crystal  symmetry  system  observed  functional  remark  result
Sn2ZrS6  P-31c, no. 163  -  -  r2SCAN50  doubtful: it includes the strain energy of another functional's geometry  configurational energy relative to the ordered P-31m structure containing 67% unlike pairs -1.358 meV/atom
LaYCo  Immm  -  -  PET-OMat-S (machine-learned potential)  -  mean atomic volume 26.2 Å^3/atom
MnZn2O3  P-3m1, no. 164  -  -  PET-OMat-S (machine-learned potential)  -  mean atomic volume 10.6 Å^3/atom
MgNi2Te3  P6322  +0.8% biaxial strain in the (0001) plane  -  HSE06  -  calculated E_g 0.00 eV
Co4SSe3  Pmn21, no. 31  -  -  LDA  -  calculated E_g 0.00 eV
LiSr2AuO4  P4/mmm  +1% biaxial strain in the (001) plane  -  HSEsol  -  calculated E_g 2.92 eV
SnIn2MnO6  R3, no. 146  -  -  TPSS  -  density of states N(E) averaged over approximately E_F ± 0.2 eV 0.232 states/eV per atom; spin polarisation near the Fermi level 96.60 %; maximum atom-resolved spin moment 4.419 μ_B
Al4CO4  Cmc21  -  a = 5.76, b = 8.537, c = 9.121 Å (diffraction, on the paper's own axes)  HSE06  -  unit cell dimension a 5.734 angstrom; lattice constant b 8.552 angstrom; lattice constant c 9.095 angstrom; calculated density 2.740 g/cm^3; ⟨d_NN⟩ 1.799 angstrom
Sn4HgSe5  I4/m  -  -  PET-OMat-S (machine-learned potential)  -  bulk elastic modulus 45 GPa
SnCuPd2  Pmmm, no. 47  at 4 GPa  SnCuPd2 (cabriite, Pmmm) at ambient pressure: density = 10.7 g/cm³ (calculated from measured cell, X-ray)  r²SCAN  -  calculated density 10.91 g/cm^3; ⟨d_NN⟩ 2.722 angstrom; d_min(Pd–any atom) 2.650 angstrom
Hf5C4Se  R-3m  -  -  optB86b-vdW  -  density of states N(E) averaged over approximately E_F ± 0.2 eV 0.408 states/eV per atom
PbNbSn2O6  P4mm, no. 99  -  -  PBEsol+DMFT  -  maximum long-time d-shell magnetic moment in the paramagnetic phase 0.257 μ_B; highest instantaneous on-site magnetic moment of the d electrons 1.450 μ_B; quasi-particle mass in units of the bare band mass 1.330
PtFe2  C2/m, no. 12  at 6 GPa  -  PBEsol  -  magnetization M 1.87 μB/atom
HgCdSSe  P3m1, no. 156  -1.6% biaxial strain in the (0001) plane  -  MACE-MPA-0 (machine-learned potential)  -  elastic strain energy 3.405 meV/atom; mean in-plane stress (negative in compression) -1.207 GPa
Ca2Sr2Sb2Te  I4/mmm, no. 139  -  -  PET-OMAD-S (machine-learned potential)  -  frequency of the lowest Γ-point optical mode (negative values denote imaginary frequencies) -47.85 cm-1
Li2SrO2  I41/amd, no. 141  -  -  evGW@r2SCAN  -  calculated lowest direct bandgap 5.765 eV
Cd5S3SeTe  R3m  at 4 GPa  -  r²SCAN  -  relative volume variation -4.807 %
TaNi2LaO6  R3, no. 146  -  -  CHGNet 0.3.0 (machine-learned potential)  -  elastic stiffness constant C44 39.45 GPa; VRH Poisson's ratio 0.346; polycrystalline longitudinal sound velocity 4.894 km s⁻¹; transverse wave speed c_T in a polycrystalline solid 2.372 km s⁻¹; θ_D from elastic constants 345.6 K
PbCoRuO6  P312, no. 149  -2.25% uniaxial strain along [0001]  -  PET-OMat-S (machine-learned potential)  -  mean atomic volume 12.3 Å^3/atom
NiAs-type MgSe  P63/mmc  -  -  B1WC  -  mean atomic volume 20.1 Å^3/atom
NiAg2CuO4  P2/m  +1% biaxial strain in the (001) plane  -  r²SCAN  -  longest Ag bond length in the first coordination shell 2.084 angstrom; out-of-plane strain normal to (001) -0.485 %
CO2  Pa-3  at 2 GPa  CO2 (cubic, Pa-3) at ambient pressure: density = 1.56 g/cm³ (194 K); CO2 (pyrite type, Pa-3) at ambient pressure: a = 5.63 Å (solid)  HSE06+D3  -  unit cell dimension a 5.377 angstrom; calculated density 1.880 g/cm^3; ⟨d_NN⟩ 1.160 angstrom; shortest C–neighbor distance in the first coordination shell 1.160 angstrom; longest C bond length in the first coordination shell 1.160 angstrom
CH7N7O4  Pc, no. 7  at 4 GPa  CH7N7O4 (Pc) at ambient pressure: volume = 9.59 Å³/atom (293 K, diffraction)  r2SCAN+D3(BJ)  -  mean atomic volume 7.7 Å^3/atom
Cu2Y2S  P-6m2, no. 187  -  -  LDA  -  density of states N(E) averaged over approximately E_F ± 0.2 eV 0.594 states/eV per atom
SrBaNH  P63mc, no. 186  -  -  LDA  doubtful: it includes the strain energy of another functional's geometry  enthalpy of formation -0.81 eV per atom
Al2Pt4MnMo  P4mm, no. 99  -  -  PET-OMat-S (machine-learned potential)  -  mean atomic volume 15.0 Å^3/atom
Co5Ir2Ni3  P3m1, no. 156  -  -  r²SCAN  -  density of states N(E) averaged over approximately E_F ± 0.2 eV 0.869 states/eV per atom; spin polarisation near the Fermi level -59.43 %; maximum atom-resolved spin moment 2.044 μ_B
Sn3HfO8  P2, no. 3  at 6 GPa  -  HSE06@PBE  -  calculated lowest direct bandgap 4.428 eV
ScLa5Sb6  C2/m, no. 12  -  -  PBEsol  -  density of states N(E) averaged over approximately E_F ± 0.4 eV 0.225 states/eV per atom
Fe6GaTl  P4/mmm  -1.5% biaxial strain in the (001) plane  -  LDA  -  density of states N(E) averaged over approximately E_F ± 0.2 eV 0.589 states/eV per atom; spin polarisation near the Fermi level -9.63 %; maximum atom-resolved spin moment 2.317 μ_B; magnetocrystalline anisotropy K per atom (K > 0 for an easy axis) 0.052 meV/atom; K_u 0.687 MJ/m³; atomic orbital magnetic moment (most magnetic element) 0.070 μ_B
CuBiSrS2Se  Cmcm, no. 63  -  -  AK13  -  calculated E_g 1.71 eV
V2Co  I4/mcm  -  -  SG4  -  mean atomic volume 12.2 Å^3/atom